Calculated properties

MgAl$_7$ (R$\bar{3}$m, No. 166) / LDA / electronic density of states near the Fermi level (within about 0.4 eV): 0.369 states/eV per atom
InGa$_3$Se$_4$, Zn$_{In}$ defect in a sheet, site fraction 1/4 / PBEsol+D3 (remark: doubtful: it includes the strain energy of another functional's geometry) / substitutional energy: 0.98 eV
LiZrTa (P6$_3$/mmc, No. 194) / optB86b-vdW / electronic density of states near the Fermi level (within about 0.2 eV): 1.482 states/eV per atom
Al$_3$P$_2$As (P3m1, No. 156), (11$\bar{2}$0) face, 3.9 Å thick film / SevenNet-l3i5 (machine-learned potential) / surface energy per unit area: 0.68 J/m^2
wurtzite AlN (P63mc), (10-10) surface, 10.8 Å film / GGA-PBE / theoretical minimum direct energy gap: 2.688 eV [lab value: bulk AlN (P63mc): band gap 6.0 eV (direct)]
Na$_3$BSeS$_2$ (C2/c, No. 15) / PET-OMat-S (machine-learned potential) / isotropic aggregate V$_S$: 2.139 km s⁻¹ / Θ$_D$ (elastic): 249.3 K
chalcopyrite silver indium selenide, Pb$_{Ag}$ defect, site fraction 1/8 / LAK (remark: doubtful: it includes the strain energy of another functional's geometry) / substitutional energy: 0.73 eV
RuCuAl$_4$ (P4/nmm, No. 129), (1 0 0) face, 10.3 Å thick film / WC / electronic density of states near the Fermi level (within about 0.2 eV): 0.452 states/eV per atom
Ga$_2$InPAs$_2$ (I$\bar{4}$m2, No. 119) / PET-OMAD-S (machine-learned potential) / mean atomic volume: 23.5 Å³/atom
Ba$_2$HfZrO$_6$ (P4/mmm, No. 123), F$_{O}$ defect (next to 2 Hf), site fraction 1/18 / AM05 (remark: doubtful: it includes the strain energy of another functional's geometry) / substitutional energy: 0.87 eV
Sn2GeSeTe2 (P3m1), neutral Sn-on-Se antisite, 24-atom cell, from the pure elements / GGA-PBEsol (remark: doubtful) / formation energy: 1.42 eV
EuAg$_2$Au$_3$ (P6/mmm, No. 191) / GGA-PBEsol / magnetic moment: 1.17 μ_B/atom
BeZnSe2 (P3m1), (11-20) surface, 7.7 Å film / HSE06@PBE / theoretical bandgap energy: 3.61 eV
Sn$_3$PtSe$_8$ (R$\bar{3}$m, No. 166) / PET-OMat-S (machine-learned potential) / enthalpy of formation: -0.37 eV per atom
CrB-type ZrNi, (0 0 1) face, 6.1 Å thick film / GGA-PBE / surface energy per unit area: 1.89 J/m^2
ZrTiSe$_4$ (P2/m, No. 10), free-standing 2D crystal, 1-layer / PBE+D3(BJ) / vacuum work function: 5.25 eV
clinopyroxene MgGeO3 (C2/c), (001) surface, 10.2 Å film / HSE06@PBE / theoretical minimum direct energy gap: 4.475 eV [lab value: bulk MgGeO3 (Pbca): optical gap 5.68 eV (polycrystal, 295 K, diffuse reflectance)]
BiSbS$_3$ (Cm, No. 8) / HSE06@PBE / theoretical minimum direct energy gap: 1.176 eV
Al4P3As (Amm2) / GGA-PBE / hole effective mass m$_h$* harmonically averaged over directions: 0.311 m0
SnSi2 (C2/m), neutral Cu interstitial, 36-atom cell, Sn-rich / PET-OMAD-S (machine-learned potential) / formation energy: 1.16 eV
PtAgCu$_2$ (Pmm2, No. 25), (1 1 0) face, 8.8 Å thick film / LDA (remark: doubtful: it includes the strain energy of another functional's geometry) / surface energy per unit area: 1.80 J/m^2
Fe7Co4Ni3 (P4/mmm) / r²SCAN / electronic density of states near the Fermi level (within about 0.4 eV): 0.786 states/eV per atom / spin polarisation in the vicinity of the Fermi level: -66.61 % / highest spin moment of any atom: 3.048 Bohr magnetons
MgV$_2$O$_6$ (magnesium metavanadate) (C2/m, No. 12) / GGA-PBE / a-axis length: 10.11 Å / b-axis length: 3.472 Å / length of lattice vector c: 7.092 Å
γ′-TaCo$_3$, (1 1 1) face, 4.1 Å thick film / MS2 / electronic density of states near the Fermi level (within about 0.2 eV): 1.382 states/eV per atom